Computed values

With DFT-PBEsol, we obtain for LiCo2GaO4 (C2/m) (+2% biaxial strain in the (001) plane) an energy relative to the unstrained structure of 4.359 meV/atom and a mean in-plane normal stress in the tension-positive convention of 3.620 GPa.
Calculations on InGaN2 (P3m1) with MACE-MPA-0 (machine-learned potential) yield a volume per atom of 13.8 Å³ per atom.
With MACE-MPA-0 (machine-learned potential), we obtain for a sheet of GeBi₂Te₄ (biaxially strained in plane by +0.8%) a frequency of the lowest Γ-point optical mode (negative values denote imaginary frequencies) of 25.43 cm⁻¹.
Calculations on ordered Sc₀.₈Al₀.₂N (#12) with PET-OMat-S (machine-learned potential) yield an E_form of -1.77 eV per atom.
Calculations on RbBiSe₂ (#166) with PBE+D3(BJ) yield a conduction-band effective mass of 0.18 m0.
With DFT (LDA), we obtain for Mn₃Co₃Ni₂ (#99) (remark: doubtful) a near-Fermi-level density of states (DOS, window half-width ≈ 0.2 eV) of 1.331 states/eV per atom, an electron spin polarization in an energy window around EF of -10.10 % and a max. atomic spin moment ms of 1.667 Bohr magnetons.
With DFT-PBEsol, we obtain for Au₂In (#194) a volume per atom of 18.5 Å³ per atom.
Calculations on Sr₂BiTaO₆ (#25) with HSE06@PBE yield a calculated band gap of 2.77 eV.
Calculations on L10 NiFe (P4/mmm) with DFT-PBEsol yield an elastic constant C12 of 45.37 GPa, an elastic constant C13 of 163.9 GPa, an elastic constant C33 of 337.0 GPa, an elastic constant C44 of 143.2 GPa, a max. atomic spin moment ms of 2.533 Bohr magnetons and an isotropic Poisson ratio (VRH) of 0.288. In experiments on NiFe (alloy, Fm-3m), the ordered moment is 2.6 μB (for Fe, neutron diffuse scattering).
Calculations on RuVO₄ (#65) with DFT-PBE yield a volume per atom of 10.2 Å³ per atom.
Calculations on Ga2SbP2As (Imm2) with DFT-PBEsol yield a frequency of the lowest Γ-point optical mode (negative values denote imaginary frequencies) of 60.50 cm⁻¹.
Calculations on Sr₂InTaN₄ (#12) with PET-MAD-S 1.6+D3(BJ) (machine-learned potential) yield a shear modulus (VRH average) of 97.90 GPa and a polycrystalline Young's modulus (Hill) of 244.3 GPa.